DFT results

crystal  symmetry  system  expt.  method  remark  result
CrReFeAl  Pmmm  -  -  optB88-vdW  -  density of states within about 0.4 eV of the Fermi energy 0.961 states/eV per atom
Sn2Ge5C  Cmm2  -  -  PBEsol  -  density of states within about 0.2 eV of the Fermi energy 0.151 states/eV per atom
Bi7SbO12  P1  -  -  r²SCAN  -  volume per atom 18.1 A^3/atom
Cs2CuPbF6  Fm-3m  -  -  LAK  doubtful: it includes the strain energy of another functional's geometry  formation energy -2.68 eV/atom
SrMgO2  P4/mmm  -  -  RPA@r²SCAN  -  formation energy -2.67 eV/atom
MnAgZnIn  P4mm  uniaxially strained by -1.5% along [110]  -  r²SCAN  doubtful  spin polarisation in the vicinity of the Fermi level -37.83 %; elastic strain energy 1.234 meV per atom
Be4SO7  F-43m  -  -  PBEsol  doubtful  low-frequency dielectric constant 9.8
Ag2ZnSiSSe3  Cm  -0.8% biaxial strain in the (100) plane  -  r²SCAN  -  wavenumber of the lowest-lying optical phonon at the Brillouin zone centre (negative if imaginary) 40.27 1/cm
LiO8  Cm  at 3 GPa  -  r²SCAN  -  volume per atom 9.6 A^3/atom
CuAu-ordered copper gallium diselenide  -  -  CuGaSe2 (I-42d): volume = 21.76 Å³/atom (293 K, diffraction)  PBEsol  -  volume per atom 21.5 A^3/atom
Li3LuBr6  R3  -  -  PBEsol+D3  -  formation energy -1.96 eV/atom
CaAgCuSi2  I-4m2  at 4.5 GPa  -  PET-MAD-S 1.6 (machine-learned potential)  without LO-TO splitting  top zone-centre optical mode 467 1/cm
ordered Ge0.125Si0.875  Cm  biaxially strained by -1.6% in the (001) plane  -  LC-ωPBE  -  wavenumber of the lowest-lying optical phonon at the Brillouin zone centre (negative if imaginary) 105.1 1/cm
Sn2TeSe4S2  C2  -  -  LDA  -  calculated band-gap energy 0.39 eV
SrMgCo2Si2  P-3m1  -  -  HSE06  doubtful  bulk modulus 63 GPa
Mg2SnHg3Se3Te3  Cm  -  -  HSE06  -  mean distance between the tin site and the 4 closest atoms 2.969 Å
Sn2TiSe6  C2/m  -  -  r²SCAN+rVV10  -  bulk modulus 32 GPa
ordered Al0.25In0.75Sb  P-43m  -  -  LAK  -  enthalpy of mixing ΔH_mix from the F-43m end members InSb and AlSb 9.117 meV per atom
SrLiSb  P-6m2  -  SrLiSb (Pnma): volume = 27.29 Å³/atom (diffraction)  r²SCAN+SOC  -  volume per atom 28.8 A^3/atom
YScIn2N4  R3m  uniaxially strained by -3% along [0001]  -  vdW-DF-cx  -  calculated direct gap E_g,dir 1.571 eV
InGaAlAs3  Cc  -  -  HSE06  -  formation energy -0.48 eV/atom
LuBrI2  P21/m  with the lattice vectors of LaBrI2  -  r²SCAN+D3(BJ)  -  wavenumber of the lowest-lying optical phonon at the Brillouin zone centre (negative if imaginary) 23.54 1/cm; direction-averaged optical dielectric constant 4.818; zero-frequency electronic refractive index (directional average) 2.195
GeSi3O8  Cmmm  -  -  r²SCAN  -  bulk modulus 296 GPa
Sr6As3P  Cm  -  -  HSE06  doubtful: it relaxed to a cell whose proportions differ from the given one's by over 8%  hole effective mass (harmonic mean over directions) 0.513 m_0; G_VRH 13.28 GPa; aggregate Young's modulus Y (VRH) 34.53 GPa; frequency of the highest optical mode at Γ in the computed cell 230.6 1/cm; ν_H 0.300; longitudinal sound speed in the polycrystalline material 3.449 km/s